DFT results

NaCd₃ in No. 225; r2SCAN+D4; cell volume per atom 21.7 A^3/atom
NaTlGa₂Te₄ in No. 97; vdW-DF-cx; cell volume per atom 29.2 A^3/atom
rhombohedral Bi in R-3m; PBE; cell volume per atom 36.9 A^3/atom [experiment: volume = 35.38 Å³/atom (diffraction)]
Mo₃CrN₄ in No. 164; SevenNet-l3i5 (machine-learned potential); cell volume per atom 9.9 A^3/atom
hafnium(IV) nitride in No. 220; r2SCAN; cell volume per atom 15.4 A^3/atom
ordered CoGe₀.₄Si₀.₆ in No. 12; PET-OMat-S (machine-learned potential); cell volume per atom 11.6 A^3/atom
Ti₂Sn₃S₁₀ in No. 12; PBE+D3(BJ); cell volume per atom 20.9 A^3/atom
PdNiGeSi in Pmm2; PBEsol; cell volume per atom 13.4 A^3/atom
ScIrSi₃ in No. 107; PBEsol; cell volume per atom 16.0 A^3/atom
ordered In₁.₅Ga₀.₅O₃ in No. 146; PBE; cell volume per atom 12.4 A^3/atom
BeSnAs₂ in No. 160; LDA; cell volume per atom 21.6 A^3/atom
zinc-blende indium(III) arsenide in No. 216; LDA; cell volume per atom 27.4 A^3/atom [experiment: volume = 27.79 Å³/atom (diffraction)]
ordered Al₀.₅Ga₀.₅Te₀.₅Se₀.₂₅S₀.₂₅ in No. 156; PET-OMAD-S+D3(BJ) (machine-learned potential); cell volume per atom 25.1 A^3/atom
TiCoCu₂ in No. 47; MACE-MPA-0 (machine-learned potential); cell volume per atom 12.8 A^3/atom
CoAuCuIn in No. 216; AM05 (remark: doubtful); cell volume per atom 14.7 A^3/atom
SnHfGeSiO₈ in No. 44; MACE-MPA-0 (machine-learned potential); cell volume per atom 10.7 A^3/atom
YSc₂Al₂N₅ in No. 12; PET-OMAD-S (machine-learned potential); cell volume per atom 10.7 A^3/atom
YScAl₄N₆ in No. 8; PET-OMAD-S (machine-learned potential); cell volume per atom 11.9 A^3/atom
B₆P₅N in No. 157; PBE; cell volume per atom 10.7 A^3/atom
HfSiO4 in I41md; MACE-MPA-0 (machine-learned potential); cell volume per atom 10.3 A^3/atom [experiment: HfSiO4 (I41/amd): volume = 10.73 Å³/atom (diffraction)]
Ca₂F₃Br in No. 160; PET-MAD-S 1.6 (machine-learned potential); cell volume per atom 17.8 A^3/atom
CsAg₂Cl₂Br in No. 11; PBEsol; cell volume per atom 29.8 A^3/atom
ordered InP₀.₅Sb₀.₅ in No. 160; SevenNet-l3i5 (machine-learned potential); cell volume per atom 31.6 A^3/atom
cadmium metaarsenate in No. 162; PBEsol; cell volume per atom 11.2 A^3/atom [experiment: volume = 10.91 Å³/atom (293 K, diffraction)]
InGa₂As₃ in No. 44; PBE; cell volume per atom 25.7 A^3/atom
Co₂Sb in No. 129; PET-OMat-S (machine-learned potential); cell volume per atom 14.6 A^3/atom
Hf6AgBi2 in P-62m; PBE; cell volume per atom 22.5 A^3/atom
beta-GaS in P63/mmc; rev-vdW-DF2; cell volume per atom 21.8 A^3/atom [experiment: volume = 21.57 Å³/atom (diffraction)]
copper in No. 225; EAM (force field); cell volume per atom 11.8 A^3/atom [experiment: volume = 11.81 Å³/atom (diffraction)]
ordered Al₀.₅Ga₀.₅N in No. 8; PBE; cell volume per atom 11.2 A^3/atom
HfCl4 in P2/c; LDA; cell volume per atom 23.2 A^3/atom [experiment: volume = 27.35 Å³/atom (diffraction)]
TiIrSi₂ in No. 31; PBEsol; cell volume per atom 13.9 A^3/atom